Calculations on monoclinic Ge₃Si₃N₈ [#5] with DFT (PBEsol) yield a calculated E_g of 2.69 eV.
With PBE0@PBE, we obtain for HfSSe [Pm] a calculated E_g of 1.76 eV.
With DFT (r2SCAN), we obtain for rhombohedral Fe₂Co₂PdPtMnNi [#160] a calculated E_g of 0.00 eV.
With GW (G₀W₀@PBE), we obtain for tetragonal silicon disulfide a calculated E_g of 4.08 eV.
Calculations on trigonal ZrMoN₂ [#164] (+0.5% biaxial strain in the (11-20) plane) with DFT (PBE) yield a calculated E_g of 0.00 eV.
Calculations on trigonal Te₂MoO₉ [#164] with DFT (r2SCAN) yield a calculated E_g of 0.61 eV.
With DFT (PBE), we obtain for tetragonal YNbO₄ (yttrium niobate) [#125] a calculated E_g of 3.66 eV. When YNbO4 (C2/c) is measured, the band gap is 4.1 eV (powder, absorption edge and luminescence excitation).
With WC, we obtain for hexagonal MgCd₂S₃ [#186] (+2% biaxial strain in the (10-10) plane) a calculated E_g of 1.30 eV.
Calculations on KBiTi2O6 [P4/mmm] (at 2.5 GPa) with DFT (PBEsol) yield a calculated E_g of 1.89 eV. Experimentally, K0.5Bi0.5TiO3 (alloy, P4mm) at ambient pressure has an optical gap of 3.01 eV (ceramic, direct, UV-visible).
With DFT (r2SCAN), we obtain for tetragonal Sr₂TiNbO₆ [#123] (+0.8% uniaxial strain along [001]) a calculated E_g of 0.00 eV.
Calculations on tetragonal PbSrSn₂O₆ [#121] with r²SCAN+rVV10 yield a calculated E_g of 2.27 eV.
Calculations on high quartz (silica) (+0.8% biaxial strain in the (10-10) plane) with HSE06@PBE yield a calculated E_g of 7.33 eV. In experiments on unstrained SiO2 (quartz, P3121), the band gap is 9.0 eV (approximate).
With PBE+U, we obtain for tetragonal SrCaVO₄ [#107] a calculated E_g of 0.00 eV.
With DFT-LDA, we obtain for tetragonal SrFeO₂ [#123] (spins alternating (100) planes) a calculated E_g of 0.00 eV.
With DFT (r2SCAN), we obtain for monoclinic MgCdZn₂O₄ [#6] (+3% shear strain between [100] and [010]) a calculated E_g of 1.19 eV.
With HSE06@PBE, we obtain for monoclinic HfZrO₄ (HZO) [#7] (-1.5% biaxial strain in the (001) plane) a calculated E_g of 6.01 eV.
With DFT (PBE), we obtain for trigonal Hg₄Zn₄S₇Se [#156] (-1.5% uniaxial strain along [0001]) a calculated E_g of 0.21 eV.
Calculations on a free-standing 2D crystal of ZnAl₂Se₄ (zinc aluminum selenide) (on the lattice of ZnAl2S4) with DFT (PBEsol) yield a calculated E_g of 0.00 eV.
Calculations on CuPt-ordered InAlP₂ [#160] with GW (G₀W₀@LDA) yield a calculated E_g of 2.04 eV. In experiments on Al0.5In0.5P (alloy, F-43m), the smallest direct gap is 2.61 eV (film, 6e+17 carriers per cm³, p-type cladding layer in laser structure, photoreflectance).
Calculations on cubic Mo₃Ni [#221] with DFT (r2SCAN) yield a calculated E_g of 0.00 eV.
Calculations on Mg3Cd5O8 [Pm] with HSE06@PBE yield a calculated E_g of 1.90 eV.
With DFT-LDA, we obtain for rhombohedral AgInSe₂ (silver indium selenide) [#166] a calculated E_g of 0.00 eV. In experiments on AgInSe2 (chalcopyrite, I-42d), the band gap is 1.24 eV (direct).
Calculations on tetragonal Sr₂ZnN₂ [#139] (-2% biaxial strain in the (100) plane) with GLLB-SC yield a calculated E_g of 2.38 eV.
Calculations on tetragonal Ba₂RuSnO₆ [#123] (+1% biaxial strain in the (001) plane) with DFT-LDA yield a calculated E_g of 0.00 eV.
Calculations on trigonal WCu₉Al₂ [#164] (at 2.5 GPa) with DFT (r2SCAN) yield a calculated E_g of 0.00 eV.
Calculations on orthorhombic MnFe₂Co₂ [#69] (-2% biaxial strain in the (001) plane) with DFT (PBEsol) yield a calculated E_g of 0.00 eV.
Calculations on a sheet of Sn2SSe with DFT (PBEsol) yield a calculated E_g of 0.97 eV.
Calculations on monoclinic PdCo₂ [#15] with DFT (PBEsol) yield a calculated E_g of 0.00 eV.
With LAK, we obtain for orthorhombic In₂Ga₂SeTe₃ [#42] a calculated E_g of 0.47 eV.
Calculations on trigonal Ga₂AlSb₃ [#156] with DFT-LDA yield a calculated E_g of 0.29 eV.
With GW (G₀W₀@PBE), we obtain for wurtzite gallium nitride (+2% uniaxial strain along [0001]) a calculated E_g of 2.90 eV. Experimentally, unstrained GaN (P63mc) has a band gap of 3.42 eV (direct).
With DFT (PBE), we obtain for SnGeSi2O8 [Cmmm] (+1.6% biaxial strain in the (001) plane) a calculated E_g of 1.98 eV.